Simulation summary

| Crystal | Space group | System | Functional | Remark | Result | measured |
|---|---|---|---|---|---|---|
| 10H-ZnS | - | -1.6% (0001) biaxial strain | r2SCAN meta-GGA | - | lowest optical phonon at the zone centre (negative if imaginary) 27.49 cm⁻¹; mean electronic relative permittivity 5.435; long-wavelength refractive index (mean over directions) 2.331; birefringence (extraordinary less ordinary index) 0.033 | unstrained ZnS (F-43m): refractive index 2.37 (at 589 nm); unstrained ZnS (phase not stated): electronic permittivity 5.2; unstrained ZnS (wurtzite, P63mc): size of the birefringence 0.004 (single crystal, at 1400 nm) |
| BaMgSi3 | I-4m2 | - | DFT (PBEsol) | - | resistivity times mean free path, ρλ (along c) 19.61 10⁻¹⁶ Ω m² | - |
| KSnH | P21/m | - | r2SCAN meta-GGA | - | volume 27.6 Å³/atom | - |
| cadmoselite (CdSe) | - | uniaxial strain ∥ [11-20]: -2.25% | MACE-MPA-0 (machine-learned potential) | - | volume 30.1 Å³/atom | unstrained CdSe (P63mc): volume 28.05 Å³/atom (diffraction) |
| CoNiB2 | Amm2 | - | r2SCAN meta-GGA | - | longest distance from Co to its first shell of neighbours 2.136 Å | - |
| CsPSO2 | Immm | - | DFT (PBEsol) | - | highest zone-centre vibration of the computed cell 1205 cm⁻¹ | - |
| CaAg2Sn3 | P6/mmm | on the lattice of BaAg2Sn3 | HSE06 hybrid DFT | without LO-TO splitting | highest zone-center phonon frequency 159 cm-1 | - |
| AlGa2P2Sb | Cm | +2% biaxial strain in the (100) plane | TPSSh | - | calculated band gap 1.37 eV | - |
| PtPbPO6 | P312 | - | r2SCAN meta-GGA | without LO-TO splitting | highest zone-center phonon frequency 724 cm-1 | - |
| Hf3TiPd2 | P4mm | -2.4% (001) biaxial strain | MACE-MPA-0 (machine-learned potential) | without LO-TO splitting | highest zone-center phonon frequency 240 cm-1 | - |
| K2SrCd2S4 | C2/m | - | SG4 | - | formation energy -1.10 eV/atom | - |
| K2Na2SnO4 | C2/m | - | r2SCAN meta-GGA | - | static dielectric constant 8.2 | - |
| Sc2S | P4/nmm | +0.75% biaxial strain in the (100) plane | r2SCAN+D3(BJ) | - | volume 20.3 Å³/atom | - |
| C2HgN2 | I-42d | under 2 GPa | HSE06+D3(BJ) | - | lowest optical phonon at the zone centre (negative if imaginary) 40.24 cm⁻¹ | - |
| hexagonal Li3P | - | under 9 GPa | GW (G0W0 from PBEsol) | - | calculated smallest direct gap 2.830 eV | - |
| GeBi4STe6 | P-3m1 | - | r2SCAN+rVV10+SOC | doubtful: the gap is so narrow that the bands may be crossed or inverted | calculated band gap 0.03 eV | - |
| DyYV2O8 | I-4m2 | - | DFT (PBEsol) | - | density 5.065 g/cm³; mean distance to the nearest neighbour 1.804 Å; lattice constant a 7.108 Å; lattice constant c 6.246 Å; mean distance from Y to its 8 nearest neighbours 2.353 Å; mean distance from Dy to its 8 nearest neighbours 2.357 Å | - |
| Hf4AgCu | P4/mmm | - | DFT (PBEsol) | - | volume 19.0 Å³/atom | - |
| LaPdZnSi2 | I-4m2 | on the lattice of LaPdZnGe2 | optB88-vdW | without LO-TO splitting | highest zone-center phonon frequency 308 cm-1 | - |
| ZrSnPtS6 | Cm | in the ZrSnPtSe6 lattice | r2SCAN+D3(BJ) | without LO-TO splitting | highest zone-center phonon frequency 330 cm-1 | - |
| K3NaN4I2 | Cm | - | DFT (PBEsol) | - | elastic Debye temperature 169.3 K | - |
| CuZn2GaTe4 | I-42m | -0.8% (100) biaxial strain | HSE06 hybrid DFT | - | volume 28.1 Å³/atom | - |
| Co2NiAl2 | R3m | - | PBEsol+DMFT | - | largest lasting moment of a d shell in the paramagnet 0.737 μB; largest instantaneous moment of a d shell 1.519 μB; mass enhancement of the quasiparticles 2.171 | - |
| CsNa2BiBr6 | R3 | - | r2SCAN+D3(BJ)-ATM | - | mean electron effective mass 1.12 m_e | - |